At the r2SCAN+D3 level, topaz-OH (Al2H2O6Si) (Pnma, no. 62) shows a calculated lowest direct bandgap of 6.42 eV. According to AM05, pyrite-type nickel disulfide (Pa-3, no. 205) has a volume of 14.0 Å³ per atom. Measurements on NiS2 (Pa-3) find a volume of 15.32 Å³/atom (295 K, diffraction).